With GGA-PBE, we obtain for Ga replacing Ge (GaGe) in GeSi2N4 in Cc, no. 9 (1 in every 4 substituted) a calculated widest band gap in the vicinity of the Fermi level of 3.536 eV and a calculated ε(lowest unoccupied) − ε(highest occupied) of 0.000 eV. With vdW-DF-C09, we obtain for ordered PbS0.5Se0.5 in R-3m, no. 166 a calculated widest band gap in the vicinity of the Fermi level of 0.395 eV and a calculated ε(lowest unoccupied) − ε(highest occupied) of 0.395 eV. In the lab, PbS0.5Se0.5 (alloy, Fm-3m) shows a band gap of 0.33 eV (300 K). Calculations on a 2D form of zinc bismuth selenide ZnBi2Se4 with HSE06 hybrid DFT yield a calculated widest band gap in the vicinity of the Fermi level of 1.338 eV and a calculated ε(lowest unoccupied) − ε(highest occupied) of 1.338 eV. Calculations on InGaZnO4 in R3m with HSE06 hybrid DFT yield a calculated widest band gap in the vicinity of the Fermi level of 2.764 eV and a calculated ε(lowest unoccupied) − ε(highest occupied) of 2.764 eV. Experimentally, InGaZnO4 (R-3m) has a band gap of 3.5 eV (single crystal). With r2SCAN+D3(BJ), we obtain for TiSnS3Se in P3m1, no. 156 a calculated widest band gap in the vicinity of the Fermi level of 0.326 eV and a calculated ε(lowest unoccupied) − ε(highest occupied) of 0.326 eV. With PBEsol+D3, we obtain for a neutral In vacancy (next to 1 As and 3 P) in In3P2As in P3m1 (24-atom cell) a calculated widest band gap in the vicinity of the Fermi level of 0.424 eV and a calculated ε(lowest unoccupied) − ε(highest occupied) of 0.000 eV. Calculations on a neutral vacancy on the O sublattice (VO) (site 5 of 6) in SnSiGeO6 in P1, no. 1 (calculated in a cell of 27 atoms) with r2SCAN meta-GGA yield a calculated widest band gap in the vicinity of the Fermi level of 3.460 eV and a calculated ε(lowest unoccupied) − ε(highest occupied) of 3.460 eV. With r2SCAN0, we obtain for the lead zirconium titanium oxide Pb2ZrTiO6 in Pmm2, no. 25 a calculated widest band gap in the vicinity of the Fermi level of 4.649 eV and a calculated ε(lowest unoccupied) − ε(highest occupied) of 4.649 eV. Calculations on a neutral Ga interstitial in Cu2GaScO4 in P-3m1 (32-atom cell) with AM05 yield a calculated widest band gap in the vicinity of the Fermi level of 0.208 eV and a calculated ε(lowest unoccupied) − ε(highest occupied) of 0.000 eV. With PW91, we obtain for ordered Zr0.25Hf0.75O2 in P-4m2, no. 115 a calculated widest band gap in the vicinity of the Fermi level of 3.985 eV and a calculated ε(lowest unoccupied) − ε(highest occupied) of 3.985 eV. With r2SCAN meta-GGA, we obtain for InGaAlAs3 in Cm a calculated widest band gap in the vicinity of the Fermi level of 1.019 eV and a calculated ε(lowest unoccupied) − ε(highest occupied) of 1.019 eV. Calculations on Si replacing Al (SiAl) in aluminum gallium oxide AlGaO3 in R3c, no. 161 (12.5% Si doping) with GGA-PBE yield a calculated widest band gap in the vicinity of the Fermi level of 3.789 eV and a calculated ε(lowest unoccupied) − ε(highest occupied) of 0.000 eV. Experiment gives AlGaO3 (alloy, R-3c) a band gap of 6.45 eV (film, XPS energy-loss onset). Calculations on a neutral vacancy on the Si sublattice (VSi) in ordered Ge0.5Si0.5O2 in C222_1, no. 20 (calculated in a cell of 24 atoms) with HSE06@PBE (remark: doubtful) yield a calculated widest band gap in the vicinity of the Fermi level of 2.759 eV. Calculations on NaI in Fm-3m with r2SCAN+D3(BJ) yield a calculated widest band gap in the vicinity of the Fermi level of 4.537 eV and a calculated ε(lowest unoccupied) − ε(highest occupied) of 4.537 eV. Experimentally, NaI (Fm-3m) has a band gap of 5.9 eV (300 K, Tl-activated scintillator). With PBE0@PBE, we obtain for a neutral vacancy on the O sublattice (VO) (site 2 of 6) in hafnium zirconium molybdenum oxide Hf2ZrMoO8 in Amm2, no. 38 (calculated in a cell of 24 atoms) (remark: doubtful) a calculated widest band gap in the vicinity of the Fermi level of 2.848 eV. With DFT-LDA, we obtain for Zn replacing Al (ZnAl) in GaAlB3N5 in R3m, no. 160 (1 in every 4 substituted) a calculated widest band gap in the vicinity of the Fermi level of 2.549 eV and a calculated ε(lowest unoccupied) − ε(highest occupied) of 0.000 eV.